Simulation summary

Within r2SCAN, Mo2 Ni1 Rh1 in Pmm2, #25 is found to have a volume per atom of 14 Å³/atom. Within r2SCAN, Heusler MgNi2In is found to have a volume per atom of 14 Å³/atom. BaPtBiO6 in P312 (-1% uniaxial strain along [11-20]) was studied in PBEsol, where its volume per atom equals 16 Å³/atom. Within LDA, rhombohedral barium metatitanate (at 10 GPa) is found to have a volume per atom of 12 Å³/atom. When BaTiO3 (R3m) at ambient pressure is measured, the volume is 12.83 Å³/atom (diffraction). ordered Hg0.75Zn0.25Te in Pm, #6 (-3.6% uniaxial strain along [100]) was studied in r²SCAN+D3(BJ)-ATM, where its volume per atom equals 33 Å³/atom. La1 Rh2 Ti2 in Fmmm, #69 was studied in HSE06, where its volume per atom equals 20 Å³/atom. Within LDA, CuInSTe in I212121 is found to have a volume per atom of 24 Å³/atom. Within r2SCAN, Ag1 Cu1 Ge1 Hg1 Se4 in I-4, #82 (-0.5% biaxial strain in the (100) plane) is found to have a volume per atom of 25 Å³/atom. Sr3Al2As4 in C2/c was studied in PBEsol, where its volume per atom equals 26 Å³/atom. Within HSE06, Cs1 O8 P2 Rb2 Sc1 in P-3m1, #164 is found to have a volume per atom of 16 Å³/atom. chalcopyrite zinc tin nitride (-0.5% biaxial strain in the (001) plane) was studied in M06-SX, where its volume per atom equals 13 Å³/atom. Within PET-MAD-S 1.6 (machine-learned potential), Hf1 Li2 N2 in P-3m1, #164 is found to have a volume per atom of 10 Å³/atom. Within HSEsol, Fe2 Ga3 Ru1 in P4/mmm, #123 (remark: doubtful: it relaxed to a cell whose proportions differ from the given one's by over 8%) is found to have a volume per atom of 13 Å³/atom. Within MACE-MPA-0 (machine-learned potential), pyrochlore lutetium dititanate (at 3 GPa) is found to have a volume per atom of 11 Å³/atom. Within N12, ordered Zr2CTe0.5Se0.5 in P-6m2, #187 is found to have a volume per atom of 16 Å³/atom. Pt1 V4 in R-3m, #166 was studied in r2SCAN, where its volume per atom equals 13 Å³/atom.